DFT results

We ran r²SCAN+rVV10 on GaMn4Se8 in No. 216 and found that its atomic volume is 21.7 Å^3/atom.

When Hf2CaSiO7 in No. 63 is calculated with HSEsol, the atomic volume is 10.6 Å^3/atom.

When Al7Cu3O12 in No. 162 is calculated with r2SCAN, the atomic volume is 9.5 Å^3/atom.

We ran vdW-DF-cx on TiMgN2 in No. 141 and found that its atomic volume is 9.7 Å^3/atom.

We ran r2SCAN on YTa3O9 in P21/m and found that its atomic volume is 12.4 Å^3/atom.

When TcSn15Ge32Si16 in P-4 is calculated with r2SCAN, the atomic volume is 24.5 Å^3/atom.

We ran r2SCAN on SnMgBa2Te4 in No. 10 and found that its atomic volume is 36.5 Å^3/atom.

We ran r²SCAN+U on WLa2O6 in No. 150 and found that its atomic volume is 14.8 Å^3/atom. Measurements on WLa2O6 (Pmn21) find a volume of 15.04 Å³/atom (298 K, diffraction).

We ran r2SCAN on InCd5Cu2S8 in No. 6 and found that its atomic volume is 23.2 Å^3/atom.

When La3InN2 in P63/mmc is calculated with r2SCAN, the atomic volume is 23.4 Å^3/atom.

We ran r2SCAN on Ga16Ge15As8Te8 in No. 156 and found that its atomic volume is 26.3 Å^3/atom.

When Ta4Ag3LiO12 in No. 161 is calculated with r2SCAN, the atomic volume is 11.9 Å^3/atom.

We ran r2SCAN on Nb8SnSr3O24 in No. 2 and found that its atomic volume is 13.3 Å^3/atom.

When IrKTe3 in No. 11 is calculated with r²SCAN+rVV10, the atomic volume is 30.7 Å^3/atom.

When MoMn2N3 in No. 194 is calculated with r2SCAN, the atomic volume is 9.8 Å^3/atom.

We ran r²SCANh on BaAg2SiO4 in I222 and found that its atomic volume is 14.6 Å^3/atom.

When Al4CuNa3O8 in No. 1 is calculated with HSE06, the atomic volume is 12.3 Å^3/atom.

We ran r2SCAN on Ir3PtPb4O14 in No. 53 and found that its atomic volume is 12.4 Å^3/atom.

We ran r²SCAN+U+rVV10 on CuLiO2 in No. 141 and found that its atomic volume is 8.9 Å^3/atom.

We ran r2SCAN on KCoMnTe2 in Cc and found that its atomic volume is 27.4 Å^3/atom.

We ran r2SCAN on manganese mononitride (MnN) in No. 123 and found that its atomic volume is 10.1 Å^3/atom.

When SnInRh in No. 69 is calculated with r2SCAN, the atomic volume is 19.8 Å^3/atom.

We ran r2SCAN on Ca2PdO3 in Immm and found that its atomic volume is 13.1 Å^3/atom.

When Zn16PbSn7Si8P32 in P-4 is calculated with r²SCANh, the atomic volume is 20.7 Å^3/atom.